DFT results

Formula, Space group, Case, Method, Remark, Result, observed
Hf₂TiSb, P4/mmm, -, TPSS, -, density of states within about 0.2 eV of the Fermi energy 1.166 states/eV per atom; Fermi-surface average of v_F 2.430 10⁵ m/s; spin polarisation of the electronic states near the Fermi level -21.11 %; maximum atom-resolved spin moment 0.331 μ_B, -
Mg6In2N, Fm-3m, -, SG4, doubtful, density of states within about 0.2 eV of the Fermi energy 0.380 states/eV per atom, -
SrMg5, P6/mmm, -, HSE06, -, density of states within about 0.2 eV of the Fermi energy 0.466 states/eV per atom, -
LaCuGa₂Al, Imm2, lattice fixed to that of LaPtGa₂Al, BEEF-vdW, -, density of states within about 0.2 eV of the Fermi energy 0.323 states/eV per atom, -
La3GeTe2, P-3m1, -, AM05, -, density of states within about 0.2 eV of the Fermi energy 0.404 states/eV per atom, -
MgY3C, Pm-3m, -, LAK, -, density of states within about 0.2 eV of the Fermi energy 1.022 states/eV per atom, -
HgP2, C2/m, -, HISS, -, density of states within about 0.2 eV of the Fermi energy 0.262 states/eV per atom; Fermi-surface average of v_F 11.10 10⁵ m/s, -
MoNiCuAl, F-43m, on the lattice of TiNiCuAl, PBEsol, -, density of states within about 0.2 eV of the Fermi energy 1.164 states/eV per atom; Fermi-surface average of v_F 2.162 10⁵ m/s; spin polarisation of the electronic states near the Fermi level 24.34 %; maximum atom-resolved spin moment 0.493 μ_B, -
Rh₃Zn₂Sb, P-3m1, -, vdW-DF-cx, -, density of states within about 0.2 eV of the Fermi energy 0.576 states/eV per atom, -
In₂B₂AsSb₃, Pmm2, -, r2SCAN+D3(BJ)-ATM, -, density of states within about 0.2 eV of the Fermi energy 0.127 states/eV per atom, -
ReVS₃Se, P3m1, -, r2SCAN+D3(BJ), -, density of states within about 0.2 eV of the Fermi energy 0.884 states/eV per atom, -
Ni₃Co, Pm-3m, lattice fixed to that of Ni₃Sn, HSE06, "doubtful: the run may have ended in a false, metastable or unconverged electronic or spin state", density of states within about 0.2 eV of the Fermi energy 0.808 states/eV per atom; spin polarisation of the electronic states near the Fermi level -71.55 %; maximum atom-resolved spin moment 2.250 μ_B, "unstrained Ni3Co (alloy, Fm-3m): ordered moment 1.9 μB (for Co, neutron diffuse scattering)"
Zr₂TiCu₂In₃, Amm2, -, PBEsol, -, density of states within about 0.2 eV of the Fermi energy 0.769 states/eV per atom; spin polarisation of the electronic states near the Fermi level -10.25 %; maximum atom-resolved spin moment 0.229 μ_B, -
HfTi₃Ga₂N₂, P3m1, lattice fixed to that of HfV₃Ga₂N₂, optPBE-vdW, -, density of states within about 0.2 eV of the Fermi energy 0.346 states/eV per atom, -
Cu3Au-type VPt₃, -, -, HSE06, -, density of states within about 0.2 eV of the Fermi energy 0.485 states/eV per atom; spin polarisation of the electronic states near the Fermi level 42.57 %; maximum atom-resolved spin moment 1.907 μ_B, "VPt3 (phase not stated): ordered moment 1 μB (for V, 1.7 K, atomically ordered)"
Sc₃Mo, Immm, -, r2SCAN, -, density of states within about 0.2 eV of the Fermi energy 1.062 states/eV per atom; Fermi-surface average of v_F 2.297 10⁵ m/s, -